formula & symmetry & method & calculated lowest direct bandgap [eV] & experiment \\
\hline
AlN & F-43m & DFT (LDA) & 4.460 & AlN (F-43m): smallest direct gap 5.93 eV (film, spectroscopic ellipsometry) \\